Calculated properties

| Compound | Space group | System | Functional | Remark | Calculated direct band gap [eV] | observed |
|---|---|---|---|---|---|---|
| Mo₂SSeTe₂ | C2/m | ultrathin sheet, 2 monolayers | GW (G0W0 from r2SCAN) | - | 1.854 | - |
| HgK₂GeSe₄ | I4̄2m | (100)-oriented surface, film thickness 7.9 Å | GW (G0W0 from PBEsol) | - | 3.893 | - |
| Sn₄GeTe₅ | R3̄m | (112̄0)-oriented surface, film thickness 6.6 Å | LDA | doubtful: the cells may differ in a second way, such as a distortion that only some of them made, so their differences needn't come from the stated change | 0.225 | - |
| ZnTe | Pmmn | (010)-oriented surface, film thickness 13.2 Å | HSEsol | - | 2.275 | bulk ZnTe (F-43m): band gap 2.26 eV |
| antipolar orthorhombic ZrO₂ | - | (010)-oriented surface, film thickness 10.0 Å | HISS | - | 5.953 | bulk ZrO2 (monoclinic, P21/c): smallest direct gap 5.3 eV (electron energy loss spectroscopy) |
| Mg2NF | I41/amd | (001) surface, 10.0 Å film | HSE | - | 3.291 | - |
| PbAt2 | R-3m | sheet, 2 layers | HISS+SOC | - | 1.180 | - |
| GaS | Pnnm | (100)-oriented surface, film thickness 10.4 Å | GGA-PBEsol | - | 1.486 | bulk GaS (P63/mmc): smallest direct gap 2.92 eV (modulated reflectance at room temperature) |
| KP | P2₁2₁2₁ | (100)-oriented surface, film thickness 15.0 Å | HSE | doubtful: the gap is so narrow that the bands may be crossed or inverted | 0.028 | - |
| HgRbBr₃ | C2/m | - | rSCAN | - | 2.785 | - |
| ScLuY₂O₆ | P6̄m2 | (112̄0)-oriented surface, film thickness 5.4 Å | HSEsol+SOC | - | 3.843 | - |
| LiNa₄I₅ | Immm | (010)-oriented surface, film thickness 12.7 Å | GGA-PBEsol | - | 3.779 | - |
| Bi₂AlGa | I4̄2d | (110)-oriented surface, film thickness 4.5 Å | HSE12 | - | 1.873 | - |
| Al₂CuAgTe₄ | I4̄2m | (100)-oriented surface, film thickness 6.1 Å | GGA-PBEsol | - | 0.630 | - |
| CsHSe | - | (100) film, about 10 Å thick (on the ordered crystal's own axes), with Na for the outermost Cs | HISS+SOC | - | 3.824 | - |
| Ba₂GeNAs | P2₁/m | (010)-oriented surface, film thickness 4.2 Å | GGA-PBEsol | - | 0.592 | - |